Simulation summary

compound & space group & system & experimental value & method & remark & result \\
\hline
VMn3O8 & R-3m, rhombohedral & - & - & PBE+D3(BJ) & - & magnetic moment per atom 0.83 Bohr magnetons per atom \\
W3MoO12 & P4, tetragonal & - & - & DFT (r2SCAN) & doubtful & me* 0.26 m0 \\
GaAl3As4 & Amm2 & +2.4% biaxial strain in the (100) plane, other dimensions held & unstrained Ga0.25Al0.75As (alloy, F-43m): band gap = 2.0 eV (300 K, indirect, Schottky barrier photoresponse) & HSE06@PBE & - & calculated band gap Eg 1.54 eV \\
Si5C3 & Pm & +1% uniaxial strain along [100] & - & rSCAN & - & D(E) averaged from about 0.2 eV below to about 0.2 eV above EF 0.124 states/eV per atom \\
cubic BAs & - & - & band gap = 1.8 eV (approximate value) & PBE+D3 & - & calculated band gap Eg 1.19 eV \\
Mg2ZnO3 & P-3m1, trigonal & - & - & DFT-PBE & - & cell volume per atom 9.8 Å³/atom \\
rock-salt InN & - & - & - & DFT (LDA) & - & G_Hill 109.4 GPa; VRH Young's modulus 274.2 GPa; C11 304.3 GPa; C12 125.3 GPa; C44 125.1 GPa; ν (Hill average) 0.253 \\
ZrNbN2 & P3m1 & - & - & DFT-PBE & - & formation energy from the elements -1.38 eV/atom \\
AgZrS2 & R3m, rhombohedral & fixed LiZrS2 cell & - & DFT (LDA) & - & D(E) averaged from about 0.2 eV below to about 0.2 eV above EF 0.347 states/eV per atom; ⟨vF⟩ 5.218 10⁵ m/s \\
V4O3F9 & C2, monoclinic & - & - & PBE+U & - & magnetic moment per atom 0.31 Bohr magnetons per atom \\
Rb3Au3Sb2 & R-3m, rhombohedral & uniaxial [0001] strain of -2.25% & unstrained Rb3Au3Sb2 (R-3m): volume = 32.49 Å³/atom (diffraction) & PBEsol+D3(BJ) & - & cell volume per atom 28.5 Å³/atom \\
ZrN & P63/mmc & +1.5% biaxial strain in the (0001) plane & - & DFT-PBE & - & D(E) averaged from about 0.2 eV below to about 0.2 eV above EF 0.253 states/eV per atom \\
CoPtNi2Al4 & I4/mmm, tetragonal & (001) biaxial strain, ε = -0.5% & - & DFT-PBEsol & - & D(E) averaged from about 0.2 eV below to about 0.2 eV above EF 0.527 states/eV per atom; spin polarisation of the electronic states near the Fermi level -22.71 %; highest spin moment of any atom 0.734 Bohr magnetons \\
Sr2ZrHfO6 & I4/m, tetragonal & - & - & HSE06@PBE & - & calculated direct gap Eg,dir 5.831 eV \\
NaAg4Br5 & C2/m, monoclinic & (001) biaxial strain, ε = +2.4% & - & WC & doubtful: it relaxed to a cell whose proportions differ from the given one's by over 8% & directional harmonic mean hole mass ⟨1/mh*⟩⁻¹ 0.661 m0; strain energy 2.635 meV per atom; average in-plane stress (tensile positive) 0.780 GPa \\
HfSnPtSe6 & P3m1 & +1% uniaxial strain along [1-100] & - & DFT (LDA) & - & calculated band gap Eg 0.00 eV \\
LiLa4AuO8 & Cmmm, orthorhombic & - & - & vdW-DF-cx & - & directional harmonic mean hole mass ⟨1/mh*⟩⁻¹ 1.176 m0 \\
SnGe9 & Imm2 & at 4 GPa & Ge0.9Sn0.1 (alloy, Fd-3m): smallest direct gap = 0.53 eV (film, 59 nm, 82 K, photovoltage spectroscopy) & GFN1-xTB (tight binding) & - & calculated band gap Eg 0.00 eV \\
SnGeO2 & - & two-dimensional crystal & - & PBE0@PBE & - & calculated direct gap Eg,dir 3.673 eV \\
NaMnTi3O8 & Cm & - & - & PBE+U & - & lattice constant a 12.18 Å; lattice parameter b 3.849 Å; lattice parameter c 6.692 Å; interaxial angle β in the conventional cell 106.6 ° \\
trigonal Te & P3_221, trigonal & - & highest zone-centre phonon = 142 cm⁻¹ (crystalline tellurium, Raman scattering) & DFT (r2SCAN) & without LO-TO splitting & ω_max(Γ) 142 cm⁻¹ \\
HfTa & P4/mmm & - & - & DFT-PBE & without LO-TO splitting & ω_max(Γ) 95 cm⁻¹ \\
HgZnSSe & R3m, rhombohedral & - & - & PET-OMAD-S (machine-learned potential) & - & C44 17.92 GPa \\
Zn3Ga & Immm, orthorhombic & - & - & DFT-PBE & - & longest Ga bond length in the first coordination shell 2.952 Å \\
Ge2ScGaTe5 & P3m1, trigonal & pressure: 3 GPa & - & rVV10 & - & lattice constant a 4.095 Å; lattice parameter c 17.01 Å; density 6.037 g/cm^3; average distance from each atom to its closest neighbor 2.838 Å; average distance from the Sc site to its 6 nearest neighbors 2.914 Å \\
C15 ScAl2 & Fd-3m & at 3 GPa & - & PET-OMat-S (machine-learned potential) & - & cell volume per atom 17.6 Å³/atom \\
ε-FeSi & - & - & a = 4.482 Å, density = 6.2 g/cm³ (ε (cubic), 300 K) & DFT (r2SCAN) & - & lattice constant a 4.405 Å; density 6.524 g/cm^3; average distance from each atom to its closest neighbor 2.257 Å; minimum first-shell coordination distance d_min of Si 2.257 Å; longest Si bond length in the first coordination shell 2.730 Å \\
La2Ag2V3O10 & I4/mmm, tetragonal & - & - & PBE+U & - & formation energy from the elements -2.52 eV/atom \\
BeSnCTe & I2_12_12_1, orthorhombic & pressure: 3 GPa & - & DFT (r2SCAN) & doubtful & D(E) averaged from about 0.2 eV below to about 0.2 eV above EF 0.102 states/eV per atom \\
GaAlBN3 & P3m1 & - & - & MACE-MPA-0 (machine-learned potential) & - & formation energy from the elements -0.74 eV/atom \\
Ag5InPO6 & P312 & - & - & DFT-PBEsol & - & density 7.976 g/cm^3; average distance from each atom to its closest neighbor 1.985 Å; lattice constant a 5.449 Å; lattice parameter c 6.326 Å; average distance from the P site to its 6 nearest neighbors 1.753 Å \\
Bi2Sb2Se3Te3 & - & two-dimensional crystal & - & DFT (LDA) & doubtful & E_vac − E_CBM 5.12 eV \\